crystal	space group	functional	energy of formation [eV/atom]	experiment
LiMgPtP	F-43m	PBE	-0.57	-
CuF3	Im-3	r2SCAN	-1.65	-
orthorhombic Cs2Li2TiS4	C222	r²SCANh	-1.65	-
tetragonal Rb2NiFeCl6	P4/mmm	r²SCAN+U+rVV10	-1.60	-
Pb2CoTaO6	I4mm	r2SCAN	-1.89	-
monoclinic Ti2SiP	P21/m	r2SCAN	-0.92	-
orthorhombic Mn2FeTe3	Pmmn	r²SCAN+rVV10	-0.36	-
monoclinic Ag2Cd(CN)4	P2/m	r2SCAN	0.41	-
KNpTe2	R-3m	PBE	-0.93	-
rhombohedral La2Fe2Co12Pt3	R3m	r2SCAN	-0.22	-
rhombohedral Lu3O4F	R-3m	HSE06	-3.64	-
ReB2-type WB2	P63/mmc	r2SCAN	-0.37	-
Li4CrO2F3	P21/m	r²SCAN+rVV10	-2.87	-
monoclinic KLuHf2O6	C2/m	r²SCAN+rVV10	-3.50	-
tetragonal Mg2VO4	I41/amd	r²SCAN+U	-2.79	-
K5PdSb2	R-3m	r2SCAN	-0.50	-
monoclinic sodium orthoniobate (Na3NbO4)	C2/m	HSE06	-2.28	-
L21 Ni2MnSn	-	r²SCAN+rVV10	-0.27	formation enthalpy = -119 kJ/mol, or -0.308 eV per atom (give or take 0.03, by high-temperature direct reaction calorimetry)
monoclinic WTeSe	Pm	r²SCAN+rVV10	-0.32	-
tetragonal CoCrN2	P-4m2	r2SCAN	-0.35	-
cubic Cs2AgCrCl6	-	r²SCAN+U+rVV10	-1.69	-
SrCuMn2O6	Cmmm	r²SCAN+U	-1.91	-
rhombohedral RbLaS2	R-3m	HSE06	-2.09	-
monoclinic sodium metaborate (NaBO2)	P21	r²SCAN+rVV10	-2.42	NaBO2 (R-3c): formation enthalpy = -2.528 eV/atom (298 K)